First-principles data

With PBEsol, we obtain for Ag a density of states within about 0.4 eV of the Fermi level of 0.277 states/eV per atom, a Drude plasma energy (mean over directions) of 9.226 eV and a resistivity times mean free path, ρλ (mean over directions) of 8.325 10⁻¹⁶ Ω m². As measured, it has a plasma energy of 8.9 eV (Drude fit to optical data). Calculations on Co12IrPd3 (space group No. 187) with r2SCAN yield a density of states within about 0.4 eV of the Fermi level of 0.767 states/eV per atom, a spin polarisation near the Fermi level of -61.58 % and a largest spin moment on one atom of 2.031 μB. With PBE, we obtain for V substituting for Sn (site 1 of 2) in Sn2Si6C7Ge (space group P3m1) (16.7% V) a density of states within about 0.4 eV of the Fermi level of 0.178 states/eV per atom. With PBEsol, we obtain for a neutral nickel-site vacancy (V_Ni) in Ni2Pd3PtSi3 (space group No. 38) (36-atom cell) a density of states within about 0.4 eV of the Fermi level of 0.246 states/eV per atom. With PBE, we obtain for an antimony atom occupying a silicon lattice site (Sb_Si) (site 2 of 2) in PdPtSi2 (space group No. 31) (12.5% Sb) a density of states within about 0.4 eV of the Fermi level of 0.316 states/eV per atom. With PBEsol, we obtain for neutral interstitial hydrogen (H_i) in MgLi7 (space group No. 187) (48-atom cell) a density of states within about 0.4 eV of the Fermi level of 0.432 states/eV per atom. Calculations on a neutral rhenium-site vacancy (V_Re) in a sheet of ReMoS4 (36-atom cell) with LDA yield a density of states within about 0.4 eV of the Fermi level of 0.185 states/eV per atom. With r2SCAN, we obtain for a palladium atom occupying a nickel lattice site (Pd_Ni) (site 4 of 4) in Ni7Pt (space group No. 12) (14.3% Pd) a density of states within about 0.4 eV of the Fermi level of 1.091 states/eV per atom, a spin polarisation near the Fermi level of -72.26 %, a net spin moment of the cell of 5.237 μB and a largest spin moment on one atom of 0.899 μB. Calculations on a tin atom occupying a mercury lattice site (Sn_Hg) in Hg2Cs (space group No. 227) (25% Sn) with SCAN (remark: doubtful) yield a density of states within about 0.4 eV of the Fermi level of 0.458 states/eV per atom. With PBEsol, we obtain for Cd substituting for In in AuAg9In2 (space group P4/mmm) (1 in 4) (remark: doubtful) a density of states within about 0.4 eV of the Fermi level of 0.266 states/eV per atom. Calculations on Fe substituting for Ni in PtNiSi2 (space group Pmn21) (12.5% Fe) with r2SCAN yield a density of states within about 0.4 eV of the Fermi level of 0.264 states/eV per atom. Calculations on a neutral titanium-site vacancy (V_Ti) in AlTaTiC (space group No. 186) (32-atom cell) with r2SCAN+D3(BJ)-ATM yield a density of states within about 0.4 eV of the Fermi level of 0.334 states/eV per atom. Calculations on a bismuth atom occupying a tin lattice site (Bi_Sn) in ordered Sn0.5Ge0.5Te (space group No. 31) (12.5% Bi) with r2SCAN yield a density of states within about 0.4 eV of the Fermi level of 0.124 states/eV per atom. With MS2, we obtain for Si2CGe (space group No. 115) a density of states within about 0.4 eV of the Fermi level of 0.113 states/eV per atom. With PBE, we obtain for a nanosheet of Sn2HfTe3S2Se a density of states within about 0.4 eV of the Fermi level of 0.244 states/eV per atom and an energy of mixing from HfSn2S5Se and HfSn2Te5Se as such sheets of 14.92 meV/atom. With PBEsol, we obtain for a neutral niobium-site vacancy (V_Nb) in MoNbTiSi6 (space group No. 3) (36-atom cell) a density of states within about 0.4 eV of the Fermi level of 0.344 states/eV per atom. Calculations on SnGe4 (space group Imm2) with r2SCAN yield a density of states within about 0.4 eV of the Fermi level of 0.033 states/eV per atom. Calculations on In substituting for Mg in MgSc4CdAl2 (space group R-3m) (1 in 4) with PBE yield a density of states within about 0.4 eV of the Fermi level of 0.665 states/eV per atom. With PBEsol, we obtain for In (space group Im-3m) a density of states within about 0.4 eV of the Fermi level of 0.496 states/eV per atom. Calculations on ordered Zr0.75Ti0.25C (space group No. 221) with rSCAN yield a density of states within about 0.4 eV of the Fermi level of 0.142 states/eV per atom. Calculations on Ga2NP (space group No. 160) with PBEsol+D3 (remark: doubtful) yield a density of states within about 0.4 eV of the Fermi level of 0.065 states/eV per atom. Calculations on a neutral titanium-on-scandium antisite defect (Ti_Sc) in TiScN2 (space group No. 166) (28-atom cell) with PBE yield a density of states within about 0.4 eV of the Fermi level of 0.321 states/eV per atom. With PBE, we obtain for a chromium atom occupying an iron lattice site (Cr_Fe) in FeSrCO2 (space group No. 123) (1 in 6) a density of states within about 0.4 eV of the Fermi level of 0.415 states/eV per atom, a spin polarisation near the Fermi level of 7.92 %, a net spin moment of the cell of 8.502 μB and a largest spin moment on one atom of 2.318 μB. Calculations on a neutral arsenic-on-palladium antisite defect (As_Pd) in Pd2SrAs2 (space group No. 139) (25-atom cell) with PBEsol yield a density of states within about 0.4 eV of the Fermi level of 0.413 states/eV per atom.